Crystal & Symmetry & System & Functional & Remark & Result & experiment \\
\hline
Fe1 O1 Te1 & Pmma, No. 51 & (010) slab, outermost layer Te, subsurface FeO and, on the other side, outermost layer FeO, subsurface Te & r2SCAN+rVV10 & - & mean surface energy γ 0.49 J m⁻²; mean tensile surface stress τ (in-plane average) 0.9 N/m & - \\
La3 Mn2 O14 Sb3 & R$\bar{3}$m, No. 166 & (10$\bar{1}$4) slab, outermost layer half a layer of O, subsurface La$_{2}$Sb$_{2}$O$_{6}$, from the bulk band edges & r2SCAN+U & - & conduction band minimum below the vacuum level 3.98 eV & - \\
Ba2 Mg2 P3 & C2/m, No. 12 & (001) slab, outermost layer P, subsurface Mg and Ba, from the bulk band edges & r2SCAN+rVV10 & - & conduction band minimum below the vacuum level 3.97 eV & - \\
bixbyite In2O3 & Ia-3 & C on O's site next to C on O's site & hybrid DFT (HSE06) & C_O–C_O(+8) is lower with its parts further apart; C_O–C_O(+8) may not be converged; a level of C_O–C_O may be missing & total magnetization for charge state q = +8 0 μB & - \\
V$_{x}$La$_{1-x}$Pd$_{3}$ (x = 0.25) & Pm$\bar{3}$m, No. 221 & chemically disordered alloy & DFT (r2SCAN) & - & formation energy from the elements -0.66 eV atom⁻¹ & - \\
P1 Sc1 Sr1 & P4/nmm, No. 129 & - & r2SCAN+rVV10 & - & magnetization M 0.00 μB per atom & - \\
rock salt lanthanum phosphide & - & point defect N$_{\mathrm{P}}$, growth conditions most conducive to defect formation & r2SCAN+rVV10 with HSE06 band edges & - & defect formation energy at mid-gap 1.07 eV & - \\
zircon (ZrSiO$_{4}$) & - & F$_{\mathrm{O}}$–v$_{\mathrm{O}}$ center & hybrid DFT (HSE06) & - & metastable (0/-) charge transition level above the VBM 5.36 eV; metastable (0/-) charge transition level below the CBM 1.09 eV & - \\
Al2 O5 Sr2 & Ima2, No. 46 & point defect Mg$_{\mathrm{Al}}$, under growth conditions most conducive to the defect, on the 4a site at (0, 0, 0.5) & r2SCAN with HSE06 band edges & further charges may be stable; Its formation energy is below zero at every Fermi level, so either the crystal takes up this defect in bulk, or a competing phase that would limit it isn't listed & defect formation energy of the +1 charge state for E$_{F}$ at the valence band edge 0.48 eV; defect formation energy of the 0 charge state for E$_{F}$ at the valence band edge -0.14 eV; defect formation energy of the -1 charge state for E$_{F}$ at the valence band edge 1.02 eV & - \\
C$_{12}$H$_{14}$N$_{2}$NiO$_{4}$ & C2/c, No. 15 & (10$\bar{1}$) slab, outermost layer half a layer of H, subsurface 0.5 H (out of C$_{2}$H), half a layer of H, half a layer of N, half a layer of C, half a layer of CH, half a layer of H, half a layer of H, H, H, half a layer of CH, half a layer of C, half a layer of N, half a layer of H, C$_{2}$H$_{0.5}$ (out of C$_{2}$H), O, half a layer of H and O & r2SCAN+rVV10 & - & specific surface energy 0.28 J m⁻² & - \\
Ba1 Bi1 Cl1 O2 & Cmcm, No. 63 & (101) slab, outermost layer O, subsurface BaBiCl, from the bulk band edges & hybrid DFT (HSE06) & - & conduction band minimum below the vacuum level 1.22 eV & - \\
γ′-Cu$_{3}$Al & - & copper vacancy (v$_{\mathrm{Cu}}$) diffusion, path: the easiest & r2SCAN on a learned potential's paths & - & E$_{mig}$ 0.93 eV & - \\
I1 O1 Pu1 & P4/nmm, No. 129 & - & r2SCAN+rVV10 & - & average volume per atom 24.8 Å^3/atom & volume 24.97 Å³/atom (diffraction) \\
thoreaulite (SnTa$_{2}$O$_{6}$) & - & point defect In$_{\mathrm{Sn}}$, growth conditions most conducive to defect formation & r2SCAN with HSE06 band edges & - & defect formation energy of the +1 charge state for E$_{F}$ at the valence band edge 0.14 eV; defect formation energy of the 0 charge state for E$_{F}$ at the valence band edge 1.06 eV; defect formation energy of the -1 charge state for E$_{F}$ at the valence band edge 2.46 eV & - \\
CaSnF6 & Fm-3m & Sn on Ca's site & r2SCAN with HSE06 band edges & further charges may be stable & ZPL energy for hole capture by the 0 charge state 4.25 eV; structural relaxation energy after a defect of charge 0 captures a hole 1.70 eV; ⟨ħω⟩ (h⁺ capture, initial q = 0) 56 meV; Huang–Rhys factor S (lower bound, hole capture, q = 0) 30.1; classical activation barrier to radiationless hole capture at a centre of charge 0 0.95 eV; PL band maximum ħω_max for radiative capture of a VBM hole in charge state 0 2.55 eV & - \\
aluminum nitride (AlN) & - & B$_{\mathrm{Al}}$–O$_{\mathrm{N}}$ center & hybrid DFT (HSE06) & - & total magnetization for charge state q = +1 0 μB; total magnetization for charge state q = 0 1 μB; total magnetization for charge state q = -1 0 μB & - \\
CaMg3(CO3)4 & R32 & (11-23) surface, ending in O (out of 3 O) over half a plane of Mg, C, 2 O, half a plane of O, O, half a plane of C, Mg, 3 O, half a plane of O and C, from the bulk band edges & hybrid DFT (HSE06) & - & VBM depth below vacuum 7.98 eV & - \\
Cd1 Cu2 S2 Se2 Si1 & C2, No. 5 & point defect v$_{\mathrm{Cd}}$, growth conditions most conducive to defect formation & r2SCAN with HSE06 band edges & further charges may be stable & defect formation energy of the -1 charge state for E$_{F}$ at the valence band edge 2.33 eV; defect formation energy of the -2 charge state for E$_{F}$ at the valence band edge 2.70 eV & - \\
alpha-lanthanum sulfide & - & point defect Zr$_{\mathrm{La}}$, 4c site at fractional coordinates (0.26, 0.25, 0.96), growth optimized for forming this defect & r2SCAN+rVV10 with HSE06 band edges & - & defect formation energy of the +1 charge state for E$_{F}$ at the valence band edge -1.19 eV; defect formation energy of the 0 charge state for E$_{F}$ at the valence band edge 0.52 eV & - \\
bismuth selenide (Bi$_{2}$Se$_{3}$) & P2$_{1}$/m, No. 11 & (10$\bar{1}$) slab, outermost layer Se, subsurface Se and Bi, from the bulk band edges & hybrid DFT (HSE06) & - & VBM depth below vacuum 5.69 eV & - \\
takedaite (calcium orthoborate) & - & point defect v$_{\mathrm{B}}$ & r2SCAN with HSE06 band edges & - & (2+/+) charge transition level above the VBM 0.76 eV; (2+/+) charge transition level below the CBM 5.99 eV; (+/0) charge transition level above the VBM 2.35 eV; (+/0) charge transition level below the CBM 4.41 eV; (0/-) charge transition level above the VBM 2.35 eV; (0/-) charge transition level below the CBM 4.41 eV & - \\
F1 Sb1 Sr1 Zn1 & P4/nmm, No. 129 & (102) slab, outermost layer ZnF, subsurface Sb, from the bulk band edges & DFT (r2SCAN) & - & VBM depth below vacuum 3.59 eV & - \\
RbGe3As3 & Pnma & Ge vacancy, site 4c at 0.41 0.25 0.74 & r2SCAN+rVV10 with HSE06 band edges & further charges may be stable & free-to-bound emission linewidth at 300 K (hole capture in charge state -1) 0.28 eV & - \\
Fe1 Rb1 S2 & Immm, No. 71 & (010) slab, outermost layer S, subsurface Rb$_{2}$Fe$_{2}$S$_{2}$ & r2SCAN+rVV10 & - & site-projected magnetic moment of the outermost Fe atoms 3.19 μB & - \\
BaB6 & Pm-3m & (111) surface, ending in 3 B over Ba & DFT (r2SCAN) & - & WF 3.82 eV & BaB6 (Pm-3m): work function 3.45 eV (thermionic emission) \\
Nb1 O4 Ta1 & C2/m, No. 12 & (110) slab, outermost layer O, subsurface O and Ta & DFT (r2SCAN) & - & change in distance of the outermost O atoms from the slab midplane on relaxation 0.02 Å & - \\
As3 In4 P1 & Pmm2, No. 25 & point defect Cr$_{\mathrm{In}}$, site 1b, x/a = 0, y/b = 0.5, z/c = 0.02 & r2SCAN+rVV10 with HSE06 band edges & - & (+/0) charge transition level above the VBM 0.06 eV; (+/0) charge transition level below the CBM 0.57 eV & - \\
C$_{14}$H$_{14}$Cl$_{2}$N$_{4}$Zn & P2$_{1}$, No. 4 & point defect v$_{\mathrm{H}}$, Wyckoff 2a, (x, y, z) = (0.35, 0.9, 0.86), μ$_{i}$ fixed by the compound's decomposition products & r2SCAN+rVV10 with HSE06 band edges & further charges may be stable & defect formation energy at mid-gap 2.70 eV & - \\
La3 O6 Y1 & R$\bar{3}$, No. 148 & point defect Y$_{\mathrm{i}}$ & hybrid DFT (HSE06) & further charges may be stable & (3+/2+) charge transition level above the VBM 4.08 eV; (3+/2+) charge transition level below the CBM 1.31 eV; (2+/+) charge transition level above the VBM 4.91 eV; (2+/+) charge transition level below the CBM 0.47 eV & - \\
As3 Ca2 Rh4 Sc1 & P$\bar{4}$m2, No. 115 & (112) slab, outermost layer As, subsurface Rh & DFT (r2SCAN) & - & WF 3.86 eV & - \\
half-Heusler TiPtSn & - & (111) slab, outermost layer Ti, subsurface Pt, from the bulk band edges & hybrid DFT (HSE06) & - & VBM depth below vacuum 4.23 eV & - \\
Ni5 Pt1 & C2/m, No. 12 & (110) slab, outermost layer half a layer of Ni, subsurface Ni, Ni and Pt & DFT (r2SCAN) & - & direction-averaged surface stress (tensile positive) 1.1 N/m & - \\